Within HSE06, orthorhombic Cr₂MoCo₅ (space group Cmmm, #65) is found to have a volume of 10.8 Å³/atom.

Within HSE06+D3(BJ), triclinic C₁₄H₁₀N₄O₄ (space group P1̄, #2) (under uniaxial strain of -1.6% in the [100] direction) is found to have a volume of 10.5 Å³/atom. Experimentally, unstrained C14H10N4O4 (P-1) has a volume of 10.53 Å³/atom (298 K, diffraction).

triclinic Ag₂Mo₂O₇ (space group P1̄, #2) (under biaxial strain of +2% in the (100) plane) was studied in HSE06, where its volume equals 14.7 Å³/atom. As measured, unstrained Ag2Mo2O7 (P-1) has a volume of 13.36 Å³/atom (diffraction).

URhGa5 (space group P4/mmm) was studied in PBEsol, where its volume equals 17.3 Å³/atom.